Computed values

| Compound | Space group | Case | Functional | Remark | Result | measured |
|---|---|---|---|---|---|---|
| K2MgCoH6 | P-3m1 | - | PBEsol+DMFT | - | max. long-lived d moment (PM state) 0.281 μ_B; max. d-shell μ<sub>inst</sub> 1.230 μ_B; quasiparticle mass enhancement factor m*/m<sub>b</sub> 1.292 | - |
| Bi<sub>2</sub>SnPb | I-42d, #122 | - | DFT (PBEsol) | - | mean atomic volume 42.6 Å³/atom | - |
| Be2Si2P3Sb | C2 | on the lattice of Be2Si2P3As | sX-LDA | - | computed minimum direct band gap 0.960 eV | - |
| HfTi<sub>2</sub>SrO<sub>6</sub> | P4/mmm, #123 | at 4 GPa | r2SCAN+rVV10 | - | DOS near E<sub>F</sub> (about ±0.2 eV) 0.455 states/eV per atom | - |
| copper gallium oxide | Pna2<sub>1</sub>, #33 | (010) plane strained biaxially by -2.4% | PBEsol+D3(BJ) | doubtful: the gap is so narrow that the bands may be crossed or inverted | computed minimum direct band gap 0.186 eV | unstrained CuGaO2 (Pna21): band gap 1.47 eV (powder, diffuse reflectance absorption edge) |
| Sc2VPO8 | I-4m2 | - | PBEsol+U | - | electron effective mass 1.58 m_e | - |
| AlIrLi2 | I4/mmm | - | DFT (r2SCAN) | - | mean atomic volume 13.7 Å³/atom | - |
| ZnCd<sub>7</sub>SeTe<sub>7</sub> | R3m, #160 | - | Stillinger-Weber (force field) | without LO-TO splitting | highest phonon wavenumber at q = 0 (without LO–TO splitting) 261 cm-1 | - |
| NaCl | R3m | - | TASK | - | electron effective mass 0.53 m_e | - |
| Mo<sub>2</sub>MnMgO<sub>8</sub> | P2, #3 | (010) plane strained biaxially by +1% | DFT (PBEsol) | doubtful | electron effective mass 1.25 m_e | - |
| Ga<sub>2</sub>SnTi<sub>5</sub>O<sub>2</sub> | Amm2, #38 | - | DFT (PBEsol) | - | DOS near E<sub>F</sub> (about ±0.2 eV) 0.540 states/eV per atom | - |
| Fe<sub>3</sub>Ta<sub>2</sub>Zr | P4/mmm, #123 | ferromagnetic order | DFT (r2SCAN) | - | lattice parameter along the a axis 3.087 angstrom; unit-cell parameter c 9.416 angstrom; density 11.48 g/cm3; average nearest-neighbor distance ⟨d<sub>NN</sub>⟩ 2.651 angstrom | - |
| MnCo2Tl3 | P4/mmm | - | MACE-MPA-0 (machine-learned potential) | - | single-crystal elastic constant C44 28.35 GPa; Poisson's ratio from the Hill-averaged bulk and shear moduli 0.394; longitudinal sound velocity v<sub>l</sub> (polycrystalline) 2.991 km/s; transverse sound velocity v<sub>t</sub> of the polycrystalline aggregate 1.253 km/s; Θ<sub>D</sub> (elastic) 162.0 K | - |
| potassium hydrogen difluoride | P6<sub>3</sub>/mmc, #194 | - | DFT (PBEsol) | - | ΔH<sub>f</sub> -2.32 eV per atom | KHF2 (I4/mcm): formation enthalpy -927.8 kJ/mol (298.15 K, evaluated thermochemical table) |
| K4Cu2PSb | Amm2 | - | PET-OMat-S (machine-learned potential) | - | mean atomic volume 30.2 Å³/atom | - |
| carbon tetraiodide | I-42m, #121 | - | evGW@r2SCAN | - | energy at which optical absorption first reaches 10 per micrometre 4.575 eV; reflectivity at 589 nm 11.46 %; real refractive index (589 nm) 2.023; k (589 nm) 0.000; real refractive index (193 nm) 2.345; k (193 nm) 0.315 | - |